DFT results

At the hybrid DFT (HSE06) level, AgTlSe (Pnma, no. 62) shows an atomic volume of 25.1 Å³/atom. Measurements on AgTlSe (Pnma) find a volume of 25.11 Å³/atom (diffraction).

At the DFT (PBEsol) level, MgCdCa2O4 (R3m) shows a heat of formation of -2.27 eV atom⁻¹.

At the DFT (r2SCAN) level, D022 VNi3 (I4/mmm) (-0.75% biaxial strain in the (001) plane) shows a near-Fermi-level density of states (DOS, window half-width ≈ 0.2 eV) of 0.627 states/eV per atom, a Fermi-surface average of v_F of 2.916 10⁵ m/s, a total energy per atom referenced to zero strain of 1.354 meV/atom and an average in-plane stress (tensile positive) of -2.572 GPa.

According to LDA (VWN), Cu5Al3 (Cmmm, no. 65) (constrained to the Ag5Al3 lattice) has a near-Fermi-level density of states (DOS, window half-width ≈ 0.2 eV) of 0.283 states/eV per atom.

At the DFT (LDA) level, WSi (P213, no. 198) shows a near-Fermi-level density of states (DOS, window half-width ≈ 0.2 eV) of 0.585 states/eV per atom.

At the DFT (r2SCAN) level, Na2YAgI5Br (P1) shows a calculated smallest direct gap of 3.549 eV.

According to MACE-MPA-0 (machine-learned potential), LiAgSe (F-43m, no. 216) (constrained to the LiAgTe lattice) has a minimum optical phonon frequency ω_min at the Γ point (imaginary modes negative) of 25.75 cm-1.

According to DFT (r2SCAN), In3Al2P4Sb (R3m, no. 160) has a theoretical density of 4.242 g/cm³, a nearest-neighbor distance averaged over all atoms of 2.498 Å, a cell parameter a of 4.131 Å, a c-axis lattice parameter of 51.17 Å and a P-site bond length averaged over the 4 nearest neighbours of 2.510 Å.

At the AM05 level, MgZnTe2 (P-4m2, no. 115) (ε_biax = +0.5% in the (100) plane) shows a total energy per atom referenced to zero strain of 0.471 meV/atom and an average in-plane stress (tensile positive) of 0.380 GPa.

At the DFT (r2SCAN) level, Al2SnSe (I-42d) shows a heat of formation of -0.30 eV atom⁻¹.

According to r2SCAN+rVV10, TiPdGe (P-62m) has a near-Fermi-level density of states (DOS, window half-width ≈ 0.2 eV) of 0.475 states/eV per atom.

At the hybrid DFT (HSE06) level, TaFe2Al (Fm-3m, no. 225) (constrained to the VFe2Al lattice) shows a calculated smallest direct gap of 1.520 eV and a largest local magnetic moment (spin contribution) of 0.000 Bohr magnetons.

According to MS-PBEl, Ta2Li (P21/m, no. 11) (P = 10 GPa) (remark: doubtful: the cell isn't fully relaxed) has a near-Fermi-level density of states (DOS, window half-width ≈ 0.2 eV) of 0.859 states/eV per atom.

At the DFT (r2SCAN) level, AgSnSb (F-43m, no. 216) (remark: doubtful: differences from other cells or methods may come from unequal k-meshes, smearings or other settings) shows a minimum optical phonon frequency ω_min at the Γ point (imaginary modes negative) of 21.34 cm-1.

At the rev-vdW-DF2 level, KTlPdClBr3 (Pm, no. 6) shows an atomic volume of 32.9 Å³/atom.

At the DFT (r2SCAN) level, PbHg2ZnTe3S (Pmm2, no. 25) shows a hole effective mass m_h* harmonically averaged over directions of 1.111 m0, a frequency of the highest optical mode at Γ in the computed cell of 207.9 cm-1 and a ΔE_mix vs. Pmm2 PbHg2ZnTe4 and Pmm2 PbHg2ZnS4 of 13.86 meV/atom.

At the DFT (PBEsol) level, SiO2 (P6322, no. 182) ([11-20], [1-100] shear strain component = +1.12%) shows a total energy per atom referenced to zero strain of 0.254 meV/atom and a τ of 0.485 GPa.

According to r2SCAN+D3(BJ), Ca2Cd3Se4Te (Cm, no. 8) (uniaxial [100] strain of +2.25%, laterally clamped) has a calculated smallest direct gap of 1.619 eV.

At the vdW-DF level, KNa2Au3SbP (R3m, no. 160) shows an atomic volume of 26.9 Å³/atom.

According to hybrid DFT (HSE06), Na2HgSnCl6 (R3) has a minimum optical phonon frequency ω_min at the Γ point (imaginary modes negative) of 44.06 cm-1.

At the WC level, Sc3FeRh2 (P4/mmm, no. 123) shows a near-Fermi-level density of states (DOS, window half-width ≈ 0.2 eV) of 0.774 states/eV per atom, a spin polarization around the Fermi energy of -18.13 % and a largest local magnetic moment (spin contribution) of 0.150 Bohr magnetons.

At the DFT (r2SCAN) level, Ca2PdCuAl4 (Amm2) shows an electron-phonon resistivity at 300 K of 17.8 micro-ohm cm.

At the LAK level, K5H4I (Immm, no. 71) shows a calculated smallest direct gap of 3.898 eV.

At the r2SCAN+SOC level, Sc2RuCo (P4/mmm, no. 123) shows an atomic volume of 15.6 Å³/atom.